Ba2PbSi2O6(SO4) (Pnma): calculated and measured properties

### Volume
| source | value | notes |
|---|---|---|
| r2SCAN | 15.31 Å³/atom | calculated |
| measured | 15.13 Å³/atom | 296 K, diffraction |